TiOCl, 2D form
functional: DFT-PBEsol
DOS within ~0.2 eV of E_F: 0.467 states/eV per atom

ZnIn2Te4 (Fd-3m)
functional: SevenNet-l3i5 (machine-learned potential)
average volume per atom: 32 A^3/atom

3R-TaSe2 (R3m), relaxed from R3m polymorph 1
functional: rev-vdW-DF2
remark: doubtful: it includes the strain energy of another functional's geometry
energy relative to the 2H phase: -2.43 meV atom⁻¹

trigonal CdO (P3221), keeping the HgO lattice
functional: PBE+D3(BJ)
remark: doubtful
DOS within ~0.4 eV of E_F: 0.053 states/eV per atom

hexagonal VBiSe4 (P-6m2)
functional: DFT (LDA)
magnetic moment: 0.1 μB per atom

orthorhombic In8CuAg3 (C222), (001)-plane biaxial strain: -1.5%
functional: DFT-r2SCAN
remark: doubtful
DOS within ~0.4 eV of E_F: 0.292 states/eV per atom
elastic strain energy: 5.153 meV atom⁻¹

rutile-type SiO2
functional: PBE0@PBE
calculated band-gap energy: 7.9 eV
measured: optical gap = 8.75 eV (single crystal, 290 K, optical absorption threshold)

PbO, 2D form
functional: HSE06@PBE
calculated E_g (direct): 3.672 eV

orthorhombic ZnNi2Ti (Pmmm)
functional: optB88-vdW
compression modulus: 175 GPa

orthorhombic ordered Cd0.2Hg0.4Zn0.4S (Imm2), (010)-plane biaxial strain: -1.5%
functional: DFT-r2SCAN
average volume per atom: 23 A^3/atom

rhombohedral Ga3Sc3YN7 (R3m)
functional: PET-OMAD-S (machine-learned potential)
lowest zone-centre optic mode frequency (negative when imaginary): -102.5 cm^-1

monoclinic Cr2MnS4 (C2/m), uniaxial strain ε = +1.2% along [010]
functional: DFT-PBEsol
lattice parameter a: 12.39 angstrom
b lattice parameter: 3.452 angstrom
c-axis lattice parameter: 5.916 angstrom
calculated density: 4.284 g/cm³
mean distance to the closest neighbouring atom: 2.350 angstrom
shortest Mn–neighbor distance in the first coordination shell: 2.415 angstrom